First-principles data

NaLaCdAs2 (Cmc21) was studied in r2SCAN+rVV10, where its mean atomic volume equals 24 Å³/atom.

Within r2SCAN+rVV10, Ac<sub>2</sub>SnTe<sub>4</sub>Se<sub>3</sub> (Ama2) is found to have a mean atomic volume of 31 Å³/atom.

Within r2SCAN, Hf<sub>2</sub>SiAsTe<sub>2</sub> (P-4m2) is found to have a mean atomic volume of 24 Å³/atom.

Ca2PdTiO6 (P21/c) was studied in r2SCAN, where its mean atomic volume equals 11 Å³/atom.

HgIn<sub>3</sub>Sb<sub>3</sub>Te (R3m) was studied in r2SCAN+rVV10, where its mean atomic volume equals 35 Å³/atom.

Within HSE06, Li<sub>5</sub>Al<sub>3</sub>Si<sub>2</sub>P<sub>2</sub> (P4<sub>2</sub>/nmc) is found to have a mean atomic volume of 17 Å³/atom.

Cu2MoSe4 (I-42m) was studied in r2SCAN+rVV10, where its mean atomic volume equals 23 Å³/atom.

vanadia (C2/c) was studied in r2SCAN+rVV10, where its mean atomic volume equals 10 Å³/atom. When V2O5 (Pmmn) is measured, the volume is 12.91 Å³/atom (diffraction).

CuZnAs (F-43m) was studied in HSE06, where its mean atomic volume equals 17 Å³/atom.

Within r2SCAN+rVV10, CuAlGe<sub>2</sub>As<sub>4</sub> (I-4) is found to have a mean atomic volume of 22 Å³/atom.

Within HSE06, Ba<sub>2</sub>CdAs<sub>2</sub> (Cmc2<sub>1</sub>) is found to have a mean atomic volume of 33 Å³/atom. When it is measured, the volume is 32.18 Å³/atom (150 K, diffraction).

Within r2SCAN+rVV10, Ba<sub>2</sub>SbI (R-3m) is found to have a mean atomic volume of 45 Å³/atom.

Within r2SCAN, Ca2Pd2Si (Fdd2) is found to have a mean atomic volume of 21 Å³/atom.

Within r2SCAN, La(CN2)F (P63/mmc) is found to have a mean atomic volume of 16 Å³/atom.

Nb5Se4 (I4/m) was studied in r2SCAN, where its mean atomic volume equals 19 Å³/atom.

YBe<sub>3</sub>Al (I-4m2) was studied in r2SCAN, where its mean atomic volume equals 14 Å³/atom.

L10 PtZn (P4/mmm) was studied in r2SCAN, where its mean atomic volume equals 14 Å³/atom. When it is measured, the volume is 14.40 Å³/atom (diffraction).

cesium hexafluorotantalate(V) (R-3) was studied in r2SCAN, where its mean atomic volume equals 18 Å³/atom.

Within r2SCAN, LaIr (Pnma) is found to have a mean atomic volume of 24 Å³/atom.

Within r2SCAN, YCo<sub>4</sub>P<sub>3</sub> (P4/mmm) is found to have a mean atomic volume of 13 Å³/atom.

SnBrF (Cmce) was studied in r2SCAN+rVV10, where its mean atomic volume equals 23 Å³/atom.

Lu<sub>2</sub>RuZn (P4/mmm) was studied in r2SCAN, where its mean atomic volume equals 20 Å³/atom.

Within r2SCAN, LiSr<sub>2</sub>ReO<sub>6</sub> (I4/m) is found to have a mean atomic volume of 12 Å³/atom.

Within r2SCAN, Ba<sub>7</sub>Sr (Cmmm) is found to have a mean atomic volume of 64 Å³/atom.

KBiTi<sub>2</sub>O<sub>6</sub> (I4mm) was studied in r2SCAN, where its mean atomic volume equals 13 Å³/atom.

LiCuZnS2 (P3m1) was studied in r2SCAN, where its mean atomic volume equals 17 Å³/atom.

Ga<sub>2</sub>Sb<sub>2</sub>Te<sub>5</sub> (P3m1) was studied in r2SCAN+rVV10, where its mean atomic volume equals 32 Å³/atom.

hexagonal elpasolite Cs<sub>2</sub>NaAlF<sub>6</sub> was studied in r2SCAN+rVV10, where its mean atomic volume equals 16 Å³/atom. Experimentally, Cs2NaAlF6 (R-3m) has a volume of 16.42 Å³/atom (diffraction).

Within PBEsol, K<sub>4</sub>MgMoN<sub>4</sub> (I222) is found to have a mean atomic volume of 18 Å³/atom.

Cs<sub>3</sub>RbKI<sub>5</sub> (R3m) was studied in r2SCAN+rVV10, where its mean atomic volume equals 44 Å³/atom.

Ag5Pb2O6 (P-31m) was studied in r2SCAN, where its mean atomic volume equals 15 Å³/atom. As measured, it has a volume of 15.13 Å³/atom (diffraction).

TcP3 (Pnma) was studied in r2SCAN, where its mean atomic volume equals 15 Å³/atom.